cubic intermetallic NbFe3 (space group Pm-3m, no. 221)
functional: PBEsol
cell volume per atom: 11.9 Å^3/atom

monoclinic Nb3WCo2Si4 (niobium tungsten cobalt silicide) (space group C2, no. 5)
functional: PBEsol
cell volume per atom: 13.6 Å^3/atom

Ta2Re2S7Te (space group P3m1)
functional: rev-vdW-DF2
cell volume per atom: 19.3 Å^3/atom

tetragonal intermetallic Mo2Al3 (space group I4/mmm, no. 139)
functional: HISS
cell volume per atom: 15.1 Å^3/atom

rhombohedral YCuO3 (yttrium copper oxide) (space group R-3c, no. 167), biaxially strained by +1.6% in the (0001) plane
functional: HSE06
cell volume per atom: 10.8 Å^3/atom

Ta5Se4 (space group I4/m)
functional: CHGNet 0.3.0 (machine-learned potential)
cell volume per atom: 19.6 Å^3/atom

monoclinic intermetallic Ta2W5 (space group C2/m, no. 12)
functional: PBEsol
cell volume per atom: 16.2 Å^3/atom

tetragonal intermetallic HfCr4Al3 (space group P4/mmm, no. 123)
functional: HSE06
remark: doubtful: it relaxed to a cell whose proportions differ from the given one's by over 8%
cell volume per atom: 15.7 Å^3/atom

orthorhombic intermetallic NiAl3 (space group Pmmm, no. 47), biaxially strained by +1.6% in the (001) plane
functional: SCAN
cell volume per atom: 13.7 Å^3/atom

cubic Ag7Ge (silver germanide) (space group Fm-3m, no. 225), biaxially strained by -0.5% in the (001) plane
functional: r²SCAN
cell volume per atom: 17.3 Å^3/atom

Gd2S3-type Y2O3, under 5 GPa
functional: r²SCAN
cell volume per atom: 12.4 Å^3/atom
experiment: Y2O3 (Ia-3) at ambient pressure: volume 14.87 Å³/atom (diffraction)

PdPtAu7 (space group P-31m)
functional: EAM (force field)
cell volume per atom: 16.5 Å^3/atom

rhombohedral KReBr6 (potassium rhenium bromide) (space group R-3, no. 148)
functional: r²SCAN
cell volume per atom: 33.4 Å^3/atom

tetragonal Pu2SOF2 (space group P-4m2, no. 115), P-4m2-ordered, unlike-pair fraction 67%
functional: r²SCAN
cell volume per atom: 17.6 Å^3/atom

monoclinic C12H12O4 (space group C2/m, no. 12), under 1.5 GPa
functional: rVV10
cell volume per atom: 7.9 Å^3/atom
experiment: C12H12O4 (C2/m) at ambient pressure: volume 9.20 Å³/atom (293 K, diffraction)

CdI2-type VTe2, AFM, alternating (10-11) planes
functional: rev-vdW-DF2
cell volume per atom: 24.7 Å^3/atom
experiment: VTe2 (C2/m): volume 24.47 Å³/atom (diffraction)

Cd2SeTe (space group P3m1), +1% biaxial strain in the (11-20) plane
functional: PET-OMAD-S (machine-learned potential)
cell volume per atom: 31.4 Å^3/atom

OI2 (space group I41/amd), at 0.5 GPa
functional: r2SCAN+D3(BJ)
cell volume per atom: 26.7 Å^3/atom

cubic Sc3GeN (space group Pm-3m, no. 221), under 3 GPa
functional: HSE06
cell volume per atom: 16.0 Å^3/atom

cubic intermetallic CuAg7 (space group Fm-3m, no. 225)
functional: GFN1-xTB (tight binding)
cell volume per atom: 18.4 Å^3/atom

rhombohedral VWHf2C4 (vanadium tungsten hafnium carbide) (space group R-3m, no. 166)
functional: r²SCAN
cell volume per atom: 11.0 Å^3/atom

WTiSe4 (space group Cmmm)
functional: PBEsol
cell volume per atom: 21.4 Å^3/atom

hexagonal intermetallic MgAu5 (space group P-62m, no. 189)
functional: r²SCAN
remark: doubtful
cell volume per atom: 17.4 Å^3/atom

Rh4NiPtAl6 (space group C2/m)
functional: PBEsol
cell volume per atom: 13.2 Å^3/atom